Simulation summary

Crystal; Space group; Case; measured; Method; Remark; Result
Cu3Ni2AgIn2; R3m; -; -; optB88-vdW; doubtful: it includes the strain energy of another functional's geometry; heat of formation 0.1 eV per atom
Nb6Re7; R-3m, #166; -; -; GGA-PBEsol; -; volume 16 Å³/atom
MgHg2SSe2; P3m1, #156; -; -; GGA-PBEsol; -; volume 21 Å³/atom
Mg2ZnO3; I4/mmm, #139; biaxial ε_∥ = -1%, (100) plane; -; GGA-PBEsol; -; "lowest zone-center optical phonon frequency (negative if imaginary) 160.2 cm-1; mean clamped-ion dielectric constant 3.810; zero-frequency electronic refractive index (directional average) 1.952"
NaGaTe2; P-4m2, #115; biaxial ε_∥ = -1%, (001) plane; -; GGA-PBEsol; -; "median ħω of optical transitions 4.106 eV; total energy per atom referenced to zero strain 1.209 meV atom⁻¹; average in-plane stress (tensile positive) -0.507 GPa"
Pt3Se2; R32; -; -; r2SCAN meta-GGA; -; "electronic density of states near the Fermi level (within about 0.2 eV) 0.368 states/eV per atom; G_VRH 24.28 GPa; Young's modulus (Voigt–Reuss–Hill average) 68.64 GPa; C11 185.9 GPa; C12 123.0 GPa; C13 87.74 GPa"
C9H5N; P-1; +3% biaxial strain in the (010) plane; -; HSE06+D3(BJ); doubtful: the cell may not be fully relaxed; "theoretical minimum vertical band gap 3.870 eV; hole effective mass (harmonic mean over directions) 3.306 m0"
Ba2CoZnO2S2; P3m1; +3.6% biaxial strain in the (0001) plane; -; r2SCAN meta-GGA; -; volume 22 Å³/atom
Cs4CdZnGe2; C2/m, #12; -; -; r2SCAN meta-GGA; -; hole effective mass (harmonic mean over directions) 0.642 m0
AgIn; P4mm, #99; initial space group Cmm2; -; PBEsol+D3(BJ); -; electronic density of states near the Fermi level (within about 0.2 eV) 0.403 states/eV per atom
WMo2TaO8; P2/m; -; -; GGA-PBEsol; -; volume 11 Å³/atom
Au2HgSiS3Se; Cm, #8; -; -; DFT-LDA; -; volume 21 Å³/atom
Rb4AgH5; R-3m; on the lattice of Rb4KH5; -; GGA-PBEsol; -; theoretical bandgap energy 0.6 eV
Ni4CoCu3O8; R-3m, #166; -; -; BEEF-vdW; -; "electronic density of states near the Fermi level (within about 0.4 eV) 0.945 states/eV per atom; spin polarization P close to the Fermi level -7.46 %; highest spin magnetic moment among all atomic sites 0.260 μ_B"
Au2PdAg; Fm-3m, #225; -; -; AM05; -; volume 16 Å³/atom
HfZrIr2Co2Tl2; P-4m2; -; -; r2SCAN meta-GGA; without LO-TO splitting; ω_max(Γ) 198 cm-1
Ba2GdNbO6; Fm-3m; -; -; HSE06 hybrid DFT; -; theoretical bandgap energy 4.5 eV
Fe2RhCo2NiGa2; P-4m2; -; -; GGA-PBEsol; -; magnetization M 1.1 μB/atom
SrAg2S2; I41/amd, #141; -; -; SevenNet-0 (machine-learned potential); -; "G_VRH 13.67 GPa; Young's modulus (Voigt–Reuss–Hill average) 36.43 GPa; C11 50.73 GPa; C12 16.58 GPa; C13 31.10 GPa; C33 91.71 GPa"
SrCuSeF; P4/nmm, #129; -; SrCuSeF (P4/nmm): band gap = 2.8 eV (film, UV-vis-NIR optical transmission); GW (G₀W₀@HSE06); -; theoretical minimum vertical band gap 2.556 eV
δ-AuSn; P63/mmc; -0.75% uniaxial strain along [0001]; -; AM05; -; "electronic density of states near the Fermi level (within about 0.2 eV) 0.329 states/eV per atom; avg. Fermi velocity v_F 11.74 10⁵ m/s"
C6H4BrNO3; P21/c, #14; -; -; HSE06+D3; -; "theoretical minimum vertical band gap 2.463 eV; hole effective mass (harmonic mean over directions) 1.586 m0"
Mg4Pd3Au; R-3m, #166; -; -; r2SCAN meta-GGA; -; theoretical bandgap energy 0.0 eV
Pt2Mg3; P-3m1; -; -; PET-OMat-S (machine-learned potential); -; B_0 85 GPa
HfVCSi; R3m; -; -; TPSS; doubtful: it includes the strain energy of another functional's geometry; heat of formation -0.6 eV per atom
ZrMn2P2; I4/mmm; -; -; optPBE-vdW; -; electronic density of states near the Fermi level (within about 0.2 eV) 0.793 states/eV per atom
Ag2ScAlO4; R-3m, #166; -; -; GGA-PBEsol; doubtful; hole effective mass (harmonic mean over directions) 1.033 m0
Cu2CdSnS3Se; Cc, #9; -; -; r²SCAN+rVV10; -; theoretical bandgap energy 0.0 eV
Ga3Al4As4Sb3; R3m, #160; -; -; SG4; -; electron effective mass 0.08 m0
Sr2YScPd4Zn4; C2/m, #12; -; -; PET-OMat-S (machine-learned potential); -; volume 22 Å³/atom
Pb3ZrTiRuO9; Amm2; -; -; GGA-PBEsol; -; "electronic density of states near the Fermi level (within about 0.4 eV) 0.221 states/eV per atom; spin polarization P close to the Fermi level -28.96 %; highest spin magnetic moment among all atomic sites 1.065 μ_B"
orthorhombic lead(II) zirconate; -; biaxial ε_∥ = +3%, (001) plane; -; GW (G₀W₀@r²SCAN); -; theoretical bandgap energy 3.8 eV